Simulation summary

We ran r2SCAN meta-GGA on C14 Laves phase ThMn2 in P63/mmc and found that its mean atomic volume is 20.4 Å3/atom.

When SrCaMnO4 in I4mm is calculated with r²SCAN+U, the net magnetic moment μ is 0.00 μB/atom.

We ran DFT (PBE) on potassium hexafluoromolybdate(III) (K3MoF6) in Fm-3m and found that its formation energy is -2.59 eV per atom.

When Cs3Ru4P4 in P4mm (ISPIN = 1) is calculated with r²SCAN+rVV10, the calculated density is 5.44 g/cm³, the cohesive energy is 4.55 eV per atom and the electronic DOS g(E_F) is 0.506 per eV per atom.

We ran r²SCAN+U on Fe4SiO5(PO4)F in P2/m and found that its net magnetic moment μ is 0.00 μB/atom.

When BGGSe (BaGa2GeSe6) in P1 is calculated with r²SCANh, the computed minimum vertical gap between the valence and conduction bands is 3.01 eV, the calculated density is 5.02 g/cm³ and the decomposition energy ΔE_d (compound minus competing phases) is 6 meV per atom. When BaGa2GeSe6 (alloy, R3) is measured, the band gap is 2.22 eV. When BaGa2GeSe6 (trigonal, R3) is measured, the density is 5.201 g/cm³ (X-ray density).

We ran DFT (PBE) on Mn2Ni4InSn in R-3m and found that its maximum on-site magnetic moment is 3.54 μ_B, its saturation magnetic polarisation J_s is 0.88 T, its spin polarization ratio at the Fermi energy (absolute value) is 19 % and its ferromagnetic stabilization energy relative to the lowest competing magnetic order is 47 meV per magnetic atom.

When manganese(II) selenide (MnSe) in Pm-3m is calculated with DFT (PBE), the mean atomic volume is 17.1 Å3/atom. As measured, MnSe (P63mc) has a volume of 24.70 Å³/atom (diffraction).

When LiRaLaTe3 in Cmcm is calculated with DFT (PBE), the formation energy is -1.52 eV per atom.

When Ti3W2Ir3 in P63/mcm is calculated with DFT (PBE), the mean atomic volume is 16.4 Å3/atom.

When Sc2TiFeIr4B2 in P4/mbm is calculated with r2SCAN meta-GGA, the mean atomic volume is 13.0 Å3/atom.

We ran r²SCAN+U on strontium ferrate(IV) (SrFeO3) in R-3m and found that its net magnetic moment μ is 0.50 μB/atom. When SrFeO3 (Pm-3m) is measured, the saturation moment per atom is 0.7 μB (in a saturating field, 4 K, pulsed-field magnetization along [111]).

When Cr2VMoO8 in Cm is calculated with r²SCAN+U, the calculated density is 5.07 g/cm³ and the decomposition energy ΔE_d (compound minus competing phases) is 38 meV per atom.

We ran DD-r²SCANH with spin-orbit coupling on CsAgCl2 in P2/m and found that its computed E_gap is 6.04 eV. Measurements on CsAgCl2 (Cmcm) find an optical gap of 4.38 eV (powder, indirect, microcrystals grown with NaCl additive (Na/Ag = 0.5), Tauc plot).

When ThTa7N2 in P4/mmm is calculated with r2SCAN meta-GGA, the calculated density is 14.50 g/cm³, the cohesive energy is 7.51 eV per atom and the electronic DOS g(E_F) is 0.82 per eV per atom.

When TiSBr in F-43m is calculated with r²SCAN+rVV10, the formation energy is -1.54 eV per atom.

When BaLa2Hg6 in P6/mmm is calculated with r2SCAN meta-GGA, the shear modulus G is 17 GPa and the Young modulus is 45 GPa.

When K2CuCoO4 in I-4 is calculated with HSE06 hybrid DFT, the bandgap calculated with the HSE06 hybrid functional is 2.46 eV.

When RuGa3 in P42/mnm is calculated with r2SCAN meta-GGA, the formation energy is -0.40 eV per atom.

We ran HSE06 hybrid DFT on YCrO4 in I41/a and found that its redshift of the HSE06 gap E_g upon FM alignment of the moments is 0.28 eV and its HSE06 energy gap of the FM spin configuration is 1.91 eV.

When CsKH2 in P63/mmc is calculated with r²SCAN+rVV10, the computed E_gap is 2.89 eV.

When Ra2PbMoO6 in I4/m is calculated with r2SCAN meta-GGA, the computed E_gap is 1.56 eV.

When RbAgV2Se4 in R-3m is calculated with r2SCAN meta-GGA, the computed minimum vertical gap between the valence and conduction bands is 0.48 eV.

We ran r²SCAN+rVV10 on potassium hexafluoroprotactinate(V) (KPaF6) in P-31c and found that its net magnetic moment μ is 0.00 μB/atom.

We ran r²SCAN+U on Li2Mn2(SO4)3 in Cm and found that its computed E_gap is 4.93 eV.

We ran r²SCAN+U+rVV10 on Li3MoCl6 in P31m (remark: the magnetic order is undecided) and found that its maximum on-site magnetic moment is 2.09 μ_B, its saturation magnetic polarisation J_s is 0.16 T and its ferromagnetic stabilization energy relative to the lowest competing magnetic order is 0.0 meV per magnetic atom.

When NaAg3I4 in P-43m is calculated with r²SCAN+rVV10, the mean atomic volume is 36.5 Å3/atom.

When RbAuO in I4/mmm is calculated with HSE06 hybrid DFT, the net magnetic moment μ is 0.00 μB/atom.

We ran r2SCAN meta-GGA on NaPuF4 in P3 (remark: the magnetic order is undecided) and found that its net magnetic moment μ is 0.83 μB/atom.

When Sr4Fe4O11 in Cmmm is calculated with r2SCAN meta-GGA, the net magnetic moment μ is 0.00 μB/atom.

When tetragonal CaTiO3 in I4/mcm is calculated with r2SCAN meta-GGA, the net magnetic moment μ is 0.00 μB/atom.

We ran DFT (PBE) on NiAs-type CoS in P63/mmc and found that its mean atomic volume is 12.4 Å3/atom. In experiments on it, the volume is 12.66 Å³/atom (diffraction).